1. AlB2-type MgB2 (P6/mmm): DFT-r2SCAN ħω_p 7.1 eV, rms Fermi velocity √⟨v_F²⟩ 0.92 ×10⁶ m/s, electronic density of states N(EF) for both spin directions 0.22 per eV per atom, λ 0.67, transport EPC parameter 0.54, phonon energy at which the cumulative transport electron-phonon coupling reaches half its total 67 meV [lab value: plasma energy 6.3 eV (in the basal plane, 295 K, ellipsometry and reflectivity), electron–phonon coupling constant 0.9 (by McMillan's formula, from measured Tc and average phonon energy, mu* = 0.1 assumed)]
2. MgLa₂O₂Se₂ (P4̄m2): DFT-r2SCAN heat capacity per unit mass at constant volume and 298 K 0.317 J/(g K)